DFT results

GGA-PBEsol gives Al2NP (Cm) (-3% uniaxial strain along [100], other dimensions held) a strain-induced change in total energy of 10.48 meV atom⁻¹ and a uniaxial stress (+ tensile, − compressive) of -7.661 GPa.
r²SCAN gives AgKH2 (R3m) (remark: without LO-TO splitting) a top zone-centre optical mode of 1027 cm^-1.
AM05 predicts that TiSrGe (#129) (lattice fixed to that of SrMnGe) has a net magnetization of 0.17 μB per atom.
optB88-vdW predicts that Sn2PbSi (I-42d) (remark: without LO-TO splitting) has a top zone-centre optical mode of 293 cm^-1.
r²SCAN gives PdBa2O4 (#65) a minimum optical phonon frequency ω_min at the Γ point (imaginary modes negative) of 65.97 cm^-1.
GGA-PBEsol predicts that PtSnS2Se2 (#5) has a lattice parameter a of 8.354 Å, a lattice parameter b of 8.077 Å, a cell length c of 4.944 Å, a mass density of 6.259 g/cm3, a mean NN distance of 2.354 Å and an interaxial angle β in the conventional cell of 121.5 degrees.
MACE-MPA-0 (machine-learned potential) predicts that fct PtCo (ε_[110] = +2.4%, uniaxial) has an atomic volume of 13.6 Å^3/atom. Experimentally, unstrained PtCo (P4/mmm) has a volume of 13.34 Å³/atom (diffraction).
PET-OMAD-S+D3(BJ) (machine-learned potential) gives Cd2BeS3 (#36) an atomic volume of 19.9 Å^3/atom.
GGA-PBEsol predicts that InTa3 (#123) has an electronic DOS in a window of about ±0.2 eV centered on the Fermi energy of 0.555 states/eV per atom, a ⟨v_F⟩ of 3.610 10⁵ m/s, an isotropic shear modulus μ (Hill approximation) of 79.75 GPa, a Hill-averaged Young's modulus of 206.8 GPa, an elastic stiffness constant C11 of 254.1 GPa and an elastic stiffness constant C12 of 152.2 GPa.
WC predicts that Cs2SeI4 (#139) (+2.4% (001) biaxial strain) has an atomic volume of 51.3 Å^3/atom.
rev-vdW-DF2 gives 2H-TaS2 (P63/mmc) (-3% biaxial strain in the (0001) plane) an electronic DOS in a window of about ±0.2 eV centered on the Fermi energy of 0.728 states/eV per atom, a strain-induced change in total energy of 31.37 meV atom⁻¹ and a mean in-plane stress (negative in compression) of -9.375 GPa.
HSE06 gives MoCr8 (I4/mmm) an electronic DOS in a window of about ±0.2 eV centered on the Fermi energy of 0.435 states/eV per atom.